Computed values

| compound | symmetry | case | functional | remark | result | experimental value |
|---|---|---|---|---|---|---|
| hexagonal Zr₆NiSe₂ | P6̄2m, no. 189 | - | SevenNet-l3i5 (machine-learned potential) | - | volume 19.6 Å³ per atom | - |
| trigonal PbBeZn₂Te₄ | P3m1, no. 156 | - | r²SCAN+D3(BJ) | doubtful: it includes the strain energy of another functional's geometry | formation energy -0.37 eV per atom | - |
| trigonal Ni₅AuIn₉ | P31m, no. 157 | - | r²SCAN+rVV10 | - | formation energy -0.21 eV per atom | - |
| orthorhombic Nb₆MoPd | Cmmm, no. 65 | - | rev-vdW-DF2 | doubtful: it includes the strain energy of another functional's geometry | energy relative to the I4/mmm order -28.09 meV/atom | - |
| monoclinic As₂SSe₂ | C2/m, no. 12 | under 2 GPa | rev-vdW-DF2 | - | volume 21.7 Å³ per atom | - |
| tetragonal Sr₃Al₂O₆ | I4/mmm, no. 139 | -2.4% (100) biaxial strain | SevenNet-0 (machine-learned potential) | - | energy relative to the unstrained cell 8.566 meV/atom; mean in-plane stress, positive in tension -4.463 GPa | - |
| rhombohedral Ag₂TiWO₆ | R3, no. 146 | - | HSE06 | - | calculated band gap 3.63 eV | - |
| orthorhombic Fe₃C₂ | Cmcm, no. 63 | - | PBEsol | - | density of states within about 0.2 eV of the Fermi level 0.642 states/eV per atom; spin polarisation near the Fermi level -54.57 %; shear modulus (Hill average) 105.8 GPa; Young's modulus (Hill average) 284.3 GPa; largest spin moment on one atom 1.623 μB; Poisson's ratio (Hill average) 0.344 | - |
| TiRh2Al5 | Cm | on the lattice of TiNi2Al5 | HSE06 | - | calculated band gap 0.00 eV | - |
| tetragonal Ti₅MoSi₂ | P4̄m2, no. 115 | - | PBEsol | - | density 5.470 g/cm³; mean distance to the nearest neighbour 2.518 Å; lattice constant a 4.907 Å; lattice constant c 4.934 Å; mean distance from the Ti site to its 14 nearest neighbours 2.859 Å | - |
| rhombohedral SnB₂MoO₆ | R3̄, no. 148 | - | OFR2 | - | density of states within about 0.2 eV of the Fermi level 0.403 states/eV per atom; spin polarisation near the Fermi level 100 %; largest spin moment on one atom 1.741 μB | - |
| Ba2SnI6 | R-3m | - | PBE0 | - | calculated band gap 2.88 eV | - |
| tetragonal Ba₂Fe₂OSe₂F₂ | I4/mmm, no. 139 | - | r2SCAN | - | density of states within about 0.2 eV of the Fermi level 0.235 states/eV per atom; spin polarisation near the Fermi level -99.98 %; shear modulus (Hill average) 35.92 GPa; Young's modulus (Hill average) 92.23 GPa; elastic constant C11 127.6 GPa; elastic constant C12 67.52 GPa | - |
| tetragonal PdZnC₄N₄ | P4₂/mcm, no. 132 | under 3 GPa | SCAN+rVV10 | - | mean electron effective mass 1.35 electron masses | - |
| tetragonal Pb₂Cu₂CoO₂S₂ | I4/mmm, no. 139 | - | HSE06 | - | calculated band gap 0.00 eV | - |
| trigonal ordered Ta₀.₂₅Nb₁.₇₅N | P3m1, no. 156 | - | r2SCAN | - | density of states within about 0.4 eV of the Fermi level 0.434 states/eV per atom | - |
| trigonal ordered MnHgSe₀.₅Te₁.₅ | P3m1, no. 156 | - | MACE-MPA-0 (machine-learned potential) | - | formation energy -0.17 eV per atom | - |
| ScNi4Zn | F-43m | +1.5% biaxial strain in the (001) plane | HISS | - | density of states within about 0.2 eV of the Fermi level 0.374 states/eV per atom; energy relative to the unstrained cell 3.823 meV/atom; mean in-plane stress, positive in tension 3.170 GPa | - |
| orthorhombic GeHfO₄ | Amm2, no. 38 | - | LDA | - | mean electron effective mass 0.68 electron masses | - |
| Nb6CuAsP | P-6 | +1.2% biaxial strain in the (0001) plane | PBEsol+DMFT | - | largest lasting moment of a d shell in the paramagnet 0.112 μB; largest instantaneous moment of a d shell 1.750 μB; mass enhancement of the quasiparticles 1.115 | - |
| cubic Mn₃B₇O₁₃Br | F4̄3c, no. 219 | ↑↑ spin arrangement | HSE06 | - | net magnetic moment 0.62 μB per atom | - |
| rhombohedral Fe₆C₃N₂ | R3̄m, no. 166 | - | MACE-MPA-0 (machine-learned potential) | doubtful: it relaxed to a cell whose proportions differ from the given one's by over 8% | elastic constant C44 17.62 GPa; Poisson's ratio (Hill average) 0.447; longitudinal speed of sound in a polycrystal 5.280 km/s; transverse speed of sound in a polycrystal 1.636 km/s; elastic Debye temperature 263.1 K | - |
| Fe3PtPdNi7 | Fmmm | - | PET-OMat-S (machine-learned potential) | - | formation energy -0.10 eV per atom | - |
| monoclinic C₆FI₂N₃O₆ | C2, no. 5 | under 2 GPa | HSE06+D3 | - | calculated band gap 2.72 eV | - |
| Mo4Co3Ir | Pmm2 | at 6 GPa | SCAN+rVV10 | - | density of states within about 0.2 eV of the Fermi level 0.856 states/eV per atom | - |
| In2HfBr2I4 | C2/m | +3% biaxial strain in the (100) plane | WC | - | calculated smallest direct gap 2.098 eV | - |
| triclinic C₆H₁₂N₂PdS₄ | P1̄, no. 2 | -1% (100) biaxial strain | rVV10 | doubtful | mean electron effective mass 6.13 electron masses | - |
| trigonal Ti₅NbC₃ | P31m, no. 157 | - | SCAN+rVV10 | - | volume 13.2 Å³ per atom | - |
| monoclinic ordered InSb₀.₆As₀.₄ | C2, no. 5 | - | SG4 | - | volume 31.8 Å³ per atom | - |
| orthorhombic Se | C222₁, no. 20 | - | r²SCAN+D3(BJ) | doubtful: it relaxed to a cell whose proportions differ from the given one's by over 8% | volume 28.9 Å³ per atom | Se (P21/c): volume 28.47 Å³/atom (173 K, diffraction) |
| Ag | Im-3m | - | PBEsol | - | volume 16.8 Å³ per atom | Ag (Fm-3m): volume 17.05 Å³/atom (293 K, diffraction) |
| monoclinic NiGe₂F₆ | C2/m, no. 12 | - | LDA | - | largest spin moment on one atom 1.662 μB | - |